cubic Ag (Fm3̄m), (1 1 0) facet, 7.2-Å-thick slab by PBE => work function Φ 4.1 eV [experimental value: work function 4.1 eV ((110) face, recommended value from a review of measurements)]
tetragonal BaMn₂Sb₂ (barium manganese antimonide) (I4/mmm), neutral H interstitial (Hᵢ), 25-atom host supercell by r²SCAN => largest displacement of a host atom 0.233 angstrom
trigonal ordered Ga₀.₅Al₀.₅As₀.₅Sb₀.₅ (P3m1), (112̄0) facet, 4.2-Å-thick slab by SevenNet-l3i5 (machine-learned potential) => E_surf 0.4 J/m²
tetragonal Cu₂CeSiGe (I4mm) by r²SCAN (remark: doubtful) => near-Fermi-level density of states (DOS, window half-width ≈ 0.2 eV) 0.381 states/eV per atom, spin polarization ratio near the Fermi energy 40.30 %
Pb3SO6 (P21/m), sheet, 2 layers by r²SCAN => electron affinity 3.5 eV
Cs4MnCoS4 (I222) by PBE (remark: doubtful) => electron band mass 4.83 mₑ
monoclinic NaOH, (0 1 0) facet, 5.1-Å-thick slab by HSE06@PBE => calculated lowest direct bandgap 4.113 eV
monoclinic ordered Ga₀.₅Al₀.₅Sb₀.₂₅As₀.₇₅ (Pm) by PBE (remark: doubtful: the gap is so narrow that the bands may be inverted) => electron band mass 0.04 mₑ
monoclinic AlIn₂PSb₂ (Cm), (0 1 0) facet, 4.4-Å-thick slab by PBE+D3(BJ) => IP 5.1 eV
Co3S4 (Fd-3m), Te substituting for S, 12.5% Te by vdW-DF-cx => near-Fermi-level density of states (DOS, window half-width ≈ 0.4 eV) 0.577 states/eV per atom
orthorhombic AlGa₂N₃ (aluminum gallium nitride) (Cmc2₁), O dopant on a N site (O_N) (next to 2 Al and 2 Ga), O doping level: 16.7% by vdW-DF (remark: doubtful: the moment doesn't fit the electron count, so bands are partly filled on this k-mesh) => calculated widest gap in the density of states around EF 1.995 eV, calculated HOMO-LUMO gap 0.000 eV [experimental value: AlGa2N3 (alloy, P63mc): band gap 4.09 eV (film, photoluminescence peak)]
SnP (tin phosphide), film with its surfaces parallel to the (100) planes, ~12 Å thick, outermost Sn replaced by In by WC (remark: doubtful) => near-Fermi-level density of states (DOS, window half-width ≈ 0.2 eV) 0.351 states/eV per atom